Simulation summary

crystal & symmetry & functional & volume [Å3/atom] & measured \\
\hline
MnAlGe & I4mm & PBEsol & 12.7 & MnAlGe (P4/nmm): volume 15.15 Å³/atom (diffraction) \\